Calculated properties

Within SevenNet-0 (machine-learned potential), Zn3V [No. 194] is found to have an enthalpy of formation of 0.00 eV per atom.

ThSi2-type YSi2 (-1.5% uniaxial strain along [100]) was studied in DFT (PBEsol), where its calculated band-gap energy equals 0.00 eV. In the lab, unstrained YSi2 (phase not stated) shows a band gap of 0 eV (metallic, no gap).

OsNb11 [No. 71] (at 6 GPa) was studied in r2SCAN+SOC, where its DOS within ~0.4 eV of EF equals 1.037 states/eV per atom.

In5Mg3Pd4 [No. 215] was studied in r2SCAN meta-GGA, where its atomic volume equals 21.3 Å^3/atom.

ordered Ge0.5Si0.5C [No. 187] (-1% uniaxial strain along [11-20]) was studied in r2SCAN+D3(BJ), where its cell length c equals 6.992 Å, its D_calc equals 3.478 g/cm^3, its mean NN distance equals 1.809 Å, its d_min(Si–first shell) equals 1.808 Å, its d_max from Si to its first coordination shell equals 1.816 Å and its mean transverse normal strain equals 0.202 %.

Al3FeTiZr [No. 160] was studied in DFT (PBEsol), where its net magnetization equals 0.23 μB/atom.

ordered MgTe0.75Se0.25 [No. 215] was studied in DFT (PBEsol), where its G_Hill equals 12.33 GPa, its VRH Young's modulus equals 33.46 GPa, its ω_max(Γ) of the simulation cell equals 288.1 cm-1, its energy of mixing ΔE_mix (reference states: MgTe and MgSe, both in space group F-43m) equals 12.11 meV per atom, its Poisson's ratio νH in the Hill approximation equals 0.357 and its vL (polycrystal) equals 3.875 km s⁻¹.

Pt2Mo-type Ni2V (-1.6% biaxial strain in the (001) plane) was studied in DFT (PBEsol) (remark: without LO-TO splitting), where its ω_max(Γ) equals 293 cm-1.

Within rVV10, GeBiTe2Se [C2] (+1% biaxial strain in the (001) plane, other dimensions held) (remark: without LO-TO splitting) is found to have an ω_max(Γ) of 271 cm-1.

27R-SiC [R3m] (+3% uniaxial strain along [1-100]) was studied in r2SCAN meta-GGA, where its lowest optical phonon frequency at Γ (imaginary shown as negative) equals 101.6 cm-1.

Within rev-vdW-DF2, MgTe [No. 166] (+0.5% biaxial strain in the (0001) plane) is found to have an atomic volume of 33.4 Å^3/atom. When unstrained MgTe (P63mc) is measured, the volume is 33.00 Å³/atom (diffraction).

Within HSE12s, MoNbSi4C6 [No. 156] is found to have a net magnetization of 0.07 μB/atom.

Within EV93, CaGeF4 [No. 38] is found to have an effective mass of electrons of 0.62 mₑ.

AlGa3PAs3 [No. 25] was studied in r2SCAN meta-GGA, where its D_calc equals 4.609 g/cm^3, its mean NN distance equals 2.425 Å, its lattice constant a equals 3.973 Å, its b-axis lattice constant equals 3.973 Å, its cell length c equals 11.23 Å and its mean distance d_avg of the 4 nearest atoms from the As site equals 2.446 Å.

Within DFT-LDA, BiLi2Rb [No. 225] (remark: without LO-TO splitting) is found to have an ω_max(Γ) of 241 cm-1.

Within r2SCAN meta-GGA, Na3HF2 [No. 71] (-0.8% uniaxial strain along [001]) is found to have an atomic volume of 12.5 Å^3/atom.

Within r2SCAN meta-GGA, Zn4Mg3O7 [No. 160] is found to have a direction-averaged hole mass mh (harmonic mean) of 0.951 mₑ.

Within r2SCAN+SOC, Ti5Si [No. 65] is found to have a DOS within ~0.2 eV of EF of 0.981 states/eV per atom.

Within PET-OMAD-S (machine-learned potential), NiPdGe [No. 129] is found to have a lowest optical phonon frequency at Γ (imaginary shown as negative) of 89.17 cm-1.

Al2Zn4Cd [No. 12] was studied in DFT (PBEsol), where its calculated band-gap energy equals 0.00 eV.

GaMn2AgSe4 [No. 121] (on the lattice of AgCd2GaSe4) was studied in PBE0, where its calculated band-gap energy equals 2.08 eV.

RhPd2Ni3Ca6 [No. 71] was studied in DFT-LDA, where its atomic volume equals 18.4 Å^3/atom.

NbSi5Mo2Ru4 [No. 139] was studied in r2SCAN+SOC, where its DOS within ~0.4 eV of EF equals 0.459 states/eV per atom.

Within DFT (PBEsol), LaBa2SbO6 [No. 225] is found to have a calculated smallest direct gap of 4.170 eV.